First-principles data

[evGW0@r2SCAN] monoclinic Na₂Sb₂SeS₃ in Pm: computed E_gap = 1.70 eV
[GGA-PBEsol] tetragonal TaNbZn₄Tl₂ in P4/mmm, -0.5% (110) biaxial strain: density of states within about 0.4 eV of the Fermi energy = 0.310 states/eV per atom, strain energy per atom = 0.753 meV per atom, average in-plane stress (tensile positive) = -1.229 GPa
[TM] trigonal Cs₂FeF₆ in P-3m1, ferromagnetic (10-11) planes stacked antiferromagnetically: net magnetic moment μ = 0.00 μ_B/atom
[r²SCAN] ZrW2CrC4 in R3m: atomic volume = 10.7 Å^3/atom
[PBEsol+SOC] trigonal V₂IrNi₂Si₄ in P3m1: computed E_gap = 0.00 eV
[r²SCAN] monoclinic Zn₂Sn₂SiO₈ in C2/m: ΔE_f = -1.86 eV per atom
[r²SCAN] Ru5Al6 in Immm: atomic volume = 14.2 Å^3/atom
[r2SCAN+D3(BJ)] triclinic diniobium pentoxide in P-1, 4 GPa: m_e* = 0.96 m_e [observed: Nb2O5 (phase not stated) at ambient pressure: electron mass 3 m_e (density-of-states)]
[MVS] trigonal ZrSnPtS₆ in P3m1, -0.5% (0001) biaxial strain: m_h* (harmonic average over directions) = 1.884 m_e
[rMS-RPBEl] trigonal BaInAlF₆ in P312 (remark: doubtful: it relaxed to a cell whose proportions differ from the given one's by over 8%): ΔE_f = -3.03 eV per atom
[PBEsol+DMFT] orthorhombic RuIrO₄ in Cmmm: largest persistent d-electron local moment in the paramagnet = 0.366 Bohr magnetons, largest equal-time local magnetic moment of any d shell = 1.512 Bohr magnetons, effective mass enhancement = 1.252
[GGA-PBEsol] orthorhombic Au₂CdGeSe₂Te₂ in Fmm2: ΔE_f = -0.11 eV per atom
[B3LYP] chalcopyrite ZnSnP2 in I-42d, +1% biaxial strain in the (001) plane: computed minimum vertical band gap = 1.832 eV, median energy of optical transitions = 5.031 eV [observed: unstrained ZnSnP2 (I-42d): band gap 1.67 eV (295 K, band-to-band photoluminescence)]
[PBEsol+DMFT] TiMoIr4Ag2 in P-4m2: largest persistent d-electron local moment in the paramagnet = 0.216 Bohr magnetons, largest equal-time local magnetic moment of any d shell = 1.789 Bohr magnetons, effective mass enhancement = 1.079
[HSE06] tetragonal LaY₄ in I4/m: frequency of the lowest Γ-point optical mode (negative values denote imaginary frequencies) = 44.24 1/cm
[r2SCAN+rVV10] Nb2Cr2CN2 in Imm2: net magnetic moment μ = 0.57 μ_B/atom
[LDA] trigonal Zn₂Sc₂S₂Se₃ in P-3m1: atomic volume = 21.9 Å^3/atom
[PET-MAD-S 1.6 (machine-learned potential)] monoclinic ordered Sn₀.₃₇₅Ge₀.₆₂₅Te in Cm (remark: without LO-TO splitting): ω_max(Γ) = 171 1/cm
[EAM (force field)] L12-ordered Au₃Cu, +2% (111) biaxial strain: atomic volume = 15.6 Å^3/atom [observed: unstrained Au3Cu (Pm-3m): volume 17.07 Å³/atom (diffraction)]
[MS1] cubic MoCr₄Al in F-43m, -0.75% strain applied along the [110] axis: atomic volume = 12.5 Å^3/atom
[WC] monoclinic Ba₃Al₃CdAu₄ in Cm (remark: doubtful: it includes the strain energy of another functional's geometry): ΔE_f = -0.61 eV per atom
[GGA-PBEsol] TiFe2Si in Fm-3m: computed E_gap = 0.33 eV [observed: TiFe2Si (full Heusler L2_1, Fm-3m): band gap 0.4 eV (film, 300 K, optical absorption)]
[r²SCAN] Ti2Al3Ru3 in R-3m: computed E_gap = 0.00 eV
[r²SCAN] K2ZnSe2 in Ibam: ΔE_f = -1.23 eV per atom
[GGA-PBEsol] FePb4 in P4/mcc, on the lattice of FeSn4: mean nearest-neighbor separation = 2.714 Å, ⟨d⟩ from the Pb site to its 2 NNs = 2.714 Å
[GGA-PBEsol] monoclinic BaMgAg₂Au₃ in C2: atomic volume = 20.6 Å^3/atom
[HSE06] rhombohedral RbBrCl₂ in R-3m: m_e* = 0.96 m_e
[LDA] BiSb₃SeTe₅, two-dimensional (2D) nanosheet, +4% in-plane uniaxial strain perpendicular to the shortest lattice vector (remark: doubtful): CBM depth below vacuum = 4.84 eV
[HSE06] Ag2CdSiSSe3 in Cm: m_e* = 0.16 m_e
[PET-OMat-S (machine-learned potential)] Ti2Ta3V3 in Immm: atomic volume = 16.2 Å^3/atom
[GGA-PBEsol] tetragonal FePdP in P4/nmm (remark: doubtful: two programs disagree under PBEsol): refractive index at a wavelength of 589 nm = 3.444, Im(ñ) at 589 nm = 2.965
[HSE06] tetragonal Rb₂NiF₅ in P4/mmm, ferromagnetic (001) planes stacked antiferromagnetically: computed E_gap = 3.38 eV